1. C4Ho3Ru in Immm: r2SCAN, harmonic lowest zone-centre optical mode frequency calculated with r2SCAN (negative if imaginary) 113 1/cm, r2SCAN frequency of the highest-lying Γ phonon before the LO-TO correction 1064 1/cm, lowest cell-doubling phonon frequency (r2SCAN, negative if imaginary) -38 1/cm, largest imaginary phonon frequency (r2SCAN, given as negative, 0 if none) -38 1/cm, maximum phonon frequency (r2SCAN) 1064 1/cm
2. MoCoB in Pnma, (101) surface, no spin: r²SCAN E_surf 3.8 J/m^2
3. Mg7Al22O40 in Cm: r²SCAN net magnetization 0.0 μB per atom
4. AlB2BiO6 in C2: r2SCAN0 computed direct band gap 7.24 eV, calculated density 4.41 g/cm^3, energy relative to the most stable decomposition products 24 meV atom⁻¹
5. BNiRh(201) surface in Pnma, non-spin-polarized: r²SCAN E_surf 2.4 J/m^2
6. Mg2S3Zn(110) surface in Cmc2_1: r2SCAN+rVV10 E_surf 0.7 J/m^2
7. Mg3Ni2Tb2 in Cmmm: r²SCAN E_f -0.3 eV per atom
8. Hf4N6Zr in C2/m: r2SCAN, with independent particles film k at 193 nm 1.28, Re(ñ) of the film at 193 nm 2.66, thickness giving an optical density (OD) of 3 at a wavelength of 193 nm 80 nm
9. Cl6NbRb in C2/c: r2SCAN+rVV10 shear modulus μ 9 GPa, elastic modulus (E) 24 GPa
10. Sc5Pd4Si6 in Immm: r²SCAN atomic volume 17 Å3/atom; vs observed: volume 16.50 Å³/atom (293 K, diffraction)
11. Hf3Zr9O4 in R32: r²SCAN average interband ε2 from 800 to 2500 nm 33.5, average C_abs/V of a small sphere in water (λ = 700–1350 nm) 4.7 μm² per μm³, average C_abs/V of a small sphere in water (λ = 400–700 nm) 13.3 μm² per μm³
12. Mn3Ni7Ge2 in I4/mmm: r²SCAN net magnetization 1.3 μB per atom
13. Ba12In3O4 in Im-3: r2SCAN+rVV10 intermediate-to-maximum principal plasma frequency ratio 1, total solar absorptance of a smooth, flat surface 58 %, light transmittance τv of a layer of thickness 10 nm under daylight illumination 45 %, −Re(ε)/Im(ε) at a wavelength of 633 nm 0.00, reflectivity at 633 nm 37 %, polarised reflectance contrast ΔR at 633 nm 0 points
14. O4Sr2Zr(001) surface in P4_2/ncm: r²SCAN E_surf 0.9 J/m^2
15. AuPb3 in I-42m: r²SCAN atomic volume 28 Å3/atom; vs observed: volume 26.27 Å³/atom (diffraction)
16. C4GaNb6 in Cmcm: PBEsol phonon contribution to the resistivity at T = 300 K along the best-conducting axis 39.64 μΩ-cm, ratio of the resistivity along the least conductive direction to that along the most conductive 1.70, resistivity due to phonon scattering at 77 K, calculated with Ziman's formula 5.18 μΩ-cm, phonon-limited TCR at 300 K 0.422 % per K, Drude relaxation time at 300 K 10.5 fs, PBEsol plasma energy 3.07 eV